Computed values

MgSiO₃ (space group #155), at p = 2 GPa by PET-OMAD-S (machine-learned potential) => volume 8.7 Å³ per atom [observed: MgSiO3 (Pbca) at ambient pressure: volume = 10.40 Å³/atom (diffraction)]
CaPbHf₂O₆ (space group #44) by HSE => volume 13.4 Å³ per atom
LuAlO₃ (space group #167) by MACE-MPA-0 (machine-learned potential) => volume 10.0 Å³ per atom
Y2SiSe (space group P4/mmm) by PET-OMAD-S (machine-learned potential) => volume 23.5 Å³ per atom
HgSnS₂ (space group #186) by DFT-LDA => volume 25.0 Å³ per atom
RuIr3Ga4 (space group Im-3m) by r²SCAN => volume 13.7 Å³ per atom
BeCd₄Se₃Te₂ (space group #44), at p = 3 GPa by PET-OMat-S (machine-learned potential) => volume 27.8 Å³ per atom
SrCaAgBi (space group #216) by vdW-DF3-opt1 => volume 28.9 Å³ per atom